DFT results

As measured, SrBi2Nb2O9 (Cmc21) has a volume of 13.53 Å³/atom (diffraction). According to MS2, SrBi2Nb2O9 (Cmc21) has an average volume per atom of 14 Å³ per atom.
Measurements on BaZnOS (Cmcm) find a = 3.962, b = 12.854, c = 6.117 Å (240 K, diffraction, on the paper's own axes). According to optB88-vdW, BaZnOS (Cmcm) has a cell length a of 3.954 angstrom, a b-axis length of 12.956 angstrom and a unit-cell edge length c of 6.123 angstrom.
As measured, V2CAs (P63/mmc) has a = 3.11, c = 11.3 Å (MAX phase). According to PBE, V₂CAs (P6₃/mmc) has a cell length a of 3.107 angstrom and a unit-cell edge length c of 11.404 angstrom.
As measured, BaClF (P4/nmm) has a = 4.394 Å. At the revPBE+D3 level, matlockite-type BaClF (P4/nmm) shows a cell length a of 4.407 angstrom and a unit-cell edge length c of 7.303 angstrom.